At the PET-MAD-S 1.6 (machine-learned potential) level, Tl₂Ga₂S₂TeSe (Pm, #6) (remark: without LO-TO splitting) shows a highest-frequency Γ mode without LO–TO splitting of 372 cm⁻¹.

According to r2SCAN, LuCN₂F (Cmcm, #63) (remark: without LO-TO splitting) has a highest-frequency Γ mode without LO–TO splitting of 2136 cm⁻¹.

At the HSE06 level, KAlO₂ (potassium aluminate) (Pna2₁, #33) (remark: without LO-TO splitting) shows a highest-frequency Γ mode without LO–TO splitting of 916 cm⁻¹.

At the HSE06 level, LaNi₂Ga₂ (I4/mmm, #139) (remark: without LO-TO splitting) shows a highest-frequency Γ mode without LO–TO splitting of 237 cm⁻¹.

At the PET-OMAD-S (machine-learned potential) level, TiAl₄ (I4/mmm, #139) (remark: without LO-TO splitting) shows a highest-frequency Γ mode without LO–TO splitting of 291 cm⁻¹.

At the PET-OMat-S (machine-learned potential) level, CdHgZn₂Te₄ (Amm2, #38) (remark: without LO-TO splitting) shows a highest-frequency Γ mode without LO–TO splitting of 161 cm⁻¹.

According to GFN1-xTB (tight binding), In₄NP₃ (R3m, #160) (remark: without LO-TO splitting) has a highest-frequency Γ mode without LO–TO splitting of 414 cm⁻¹.

At the r2SCAN level, Fe₇Ga (I4/mmm, #139) (-1.5% biaxial strain in the (110) plane) (remark: without LO-TO splitting) shows a highest-frequency Γ mode without LO–TO splitting of 312 cm⁻¹.

At the PET-MAD-S 1.6 (machine-learned potential) level, In4PNSb2 (Amm2) (remark: without LO-TO splitting) shows a highest-frequency Γ mode without LO–TO splitting of 431 cm⁻¹.

At the r2SCAN level, TaIrCoNi (I-4m2) (remark: without LO-TO splitting) shows a highest-frequency Γ mode without LO–TO splitting of 203 cm⁻¹.

According to PBEsol, Zn3MoN4 (I-42m) (remark: without LO-TO splitting) has a highest-frequency Γ mode without LO–TO splitting of 835 cm⁻¹.

According to GFN1-xTB (tight binding), ordered Si₀.₅Sn₀.₅ (P6₃mc, #186) (remark: without LO-TO splitting) has a highest-frequency Γ mode without LO–TO splitting of 359 cm⁻¹.

At the HSE06 level, LiYS₂ (I4₁/amd, #141) (remark: without LO-TO splitting) shows a highest-frequency Γ mode without LO–TO splitting of 295 cm⁻¹.

According to PBEsol, Sr4Mg2Sb3As (Cm) (remark: without LO-TO splitting) has a highest-frequency Γ mode without LO–TO splitting of 259 cm⁻¹.

According to rVV10, WSnS2Se2 (P-3m1) (remark: without LO-TO splitting) has a highest-frequency Γ mode without LO–TO splitting of 344 cm⁻¹.

According to PBEsol, wurtzite GaP (P63mc) (+1% biaxial strain in the (11-20) plane) (remark: without LO-TO splitting) has a highest-frequency Γ mode without LO–TO splitting of 357 cm⁻¹. When unstrained GaP (F-43m) is measured, the highest zone-centre phonon is 364.2 cm⁻¹ (far-infrared ellipsometry).

At the r2SCAN level, PbSiAs₂ (I-42d, #122) (remark: without LO-TO splitting) shows a highest-frequency Γ mode without LO–TO splitting of 398 cm⁻¹.

At the WC level, CsRbH₂Cl₄ (I422, #97) (remark: without LO-TO splitting) shows a highest-frequency Γ mode without LO–TO splitting of 1184 cm⁻¹.

According to MACE-MPA-0+D3(BJ) (machine-learned potential), La₂ScSbTe₆ (Cm, #8) (remark: without LO-TO splitting) has a highest-frequency Γ mode without LO–TO splitting of 204 cm⁻¹.

According to SevenNet-l3i5 (machine-learned potential), Au₂Ga₂Te₃Se (C2, #5) (-3.6% biaxial strain in the (001) plane) (remark: without LO-TO splitting) has a highest-frequency Γ mode without LO–TO splitting of 198 cm⁻¹.

At the rVV10 level, GeAs2Te4 (R-3m) (-3.6% uniaxial strain along [1-100], other dimensions held) (remark: without LO-TO splitting) shows a highest-frequency Γ mode without LO–TO splitting of 187 cm⁻¹.

According to PET-OMat-S (machine-learned potential), Sc3Ni2Zn (P4/mmm) (+2.4% biaxial strain in the (100) plane, other dimensions held) (remark: without LO-TO splitting) has a highest-frequency Γ mode without LO–TO splitting of 238 cm⁻¹.

According to PET-OMat-S (machine-learned potential), CaPt₃Cu₂ (P6/mmm, #191) (remark: without LO-TO splitting) has a highest-frequency Γ mode without LO–TO splitting of 261 cm⁻¹.

At the PET-OMat-S (machine-learned potential) level, CaPb2SnTe4 (P2/m) (remark: without LO-TO splitting) shows a highest-frequency Γ mode without LO–TO splitting of 157 cm⁻¹.

According to PET-OMat-S (machine-learned potential), Ga₃Al₃P₂Sb₄ (P3m1, #156) (-0.75% uniaxial strain along [11-20]) (remark: without LO-TO splitting) has a highest-frequency Γ mode without LO–TO splitting of 404 cm⁻¹.

According to HSE06, Y₆WO₁₂ (R-3, #148) (remark: without LO-TO splitting) has a highest-frequency Γ mode without LO–TO splitting of 817 cm⁻¹.

At the optB88-vdW level, ZrW₂S₂Se₄ (P-3m1, #164) (remark: without LO-TO splitting) shows a highest-frequency Γ mode without LO–TO splitting of 323 cm⁻¹.

At the r2SCAN level, TlCu₂InCl₆ (R-3, #148) (at 2 GPa) (remark: without LO-TO splitting) shows a highest-frequency Γ mode without LO–TO splitting of 301 cm⁻¹.

According to HSE06, Co₂PtPd (P4/mmm, #123) (remark: doubtful: the cell isn't fully relaxed; without LO-TO splitting) has a highest-frequency Γ mode without LO–TO splitting of 216 cm⁻¹.

According to r2SCAN, In2Au3P5 (R3m) (remark: without LO-TO splitting) has a highest-frequency Γ mode without LO–TO splitting of 311 cm⁻¹.

According to HSE06+D3(BJ), La₂SeF₂Cl₂ (R-3m, #166) (remark: without LO-TO splitting) has a highest-frequency Γ mode without LO–TO splitting of 331 cm⁻¹.

At the PBEsol level, Y₃Rh₂Ag (P4/mmm, #123) (remark: without LO-TO splitting) shows a highest-frequency Γ mode without LO–TO splitting of 189 cm⁻¹.